Simulation summary

## BaPdSn2 (space group Pnma)
MS-PBEl results
remark: doubtful: it includes the strain energy of another functional's geometry
formation energy from the elements: -0.7 eV per atom

## intermetallic PdAu3Ga6 (space group P3m1, trigonal)
MACE-MPA-0 (machine-learned potential) results
bulk modulus K: 69 GPa

## paraelectric lithium niobate
GGA-PBEsol results
average volume per atom: 11 Å³/atom
experimental value: volume = 10.29 Å³/atom (diffraction)

## InBiSi2O7 (space group C2, monoclinic)
r²SCAN results
absorption edge at α = 10 μm⁻¹: 4.693 eV
reflectance at 589 nm: 10.39 %
index of refraction at 589 nm: 1.952
extinction coefficient at 589 nm: 0.000
index of refraction at 193 nm: 2.146
extinction coefficient at 193 nm: 0.821

## VNO2Cl6 (space group Cmmm)
HSE06+D3 results
average volume per atom: 23 Å³/atom

## Al5P2AsSb2 (space group R3m, rhombohedral), R3m configuration, 43% heteroatomic pairs
GGA-PBEsol results
average volume per atom: 24 Å³/atom

## ZrSnSi6C4Ge4 (space group Amm2, orthorhombic)
r²SCAN results
average volume per atom: 16 Å³/atom

## Nb10Sn7 (space group P-31m)
r²SCAN results
crystal density: 8.759 g/cm3
average nearest-neighbor distance: 2.794 Å
a: 8.267 Å
c-axis lattice parameter: 5.638 Å
d_avg (Sn site to first-shell neighbours): 3.017 Å

## ordered In0.25Al0.75P (space group Amm2, orthorhombic), +1% biaxial strain parallel to (100)
GGA-PBEsol results
longest P bond length in the first coordination shell: 2.525 Å
lattice strain Δd/d0 of the (100) planes: -0.653 %

## MgHgZn3S5 (space group Imm2)
HSE results
formation energy from the elements: -0.9 eV per atom

## MnRu2Ga (space group R-3m), +1.5% biaxial strain in the (10-10) plane, other dimensions held
HSE results
mean density of states in a window of roughly ±0.4 eV centred on EF: 0.533 states/eV per atom
highest spin moment of any atom: 3.792 Bohr magnetons
E(ε) − E(0): 9.080 meV atom⁻¹
mean biaxial stress (tension positive): 6.879 GPa

## Y2MnZrS6 (yttrium manganese zirconium sulfide) (space group R3, rhombohedral), 120° magnetic spiral
LDA results
highest spin moment of any atom: 4.165 Bohr magnetons
ΔE vs. the calculation with initially parallel spins: -24.66 meV per Mn atom

## intermetallic Ag5Cu2Au (space group Amm2, orthorhombic)
EAM (force field) results
remark: doubtful: it relaxed to a cell whose proportions differ from the given one's by over 8%
speed of sound (shear waves, polycrystal): 1.758 km/s
θD^el: 234.3 K

## Lu2MoWN6 (lutetium molybdenum tungsten nitride) (space group R3, rhombohedral)
r2SCAN+rVV10 results
remark: doubtful
mh* (harmonic average over directions): 0.931 m_e

## CsGdS2 (cesium gadolinium sulfide) (space group P6_3/mmc, hexagonal)
GGA-PBEsol results
a: 4.082 Å
c-axis lattice parameter: 15.82 Å
crystal density: 5.154 g/cm3
average nearest-neighbor distance: 2.937 Å
experimental value: a = 4.115, c = 16.014 Å (293 K, diffraction)

## Ag3AlS4 (space group Fmm2)
HSE12s results
calculated VBM–CBM gap: 0.0 eV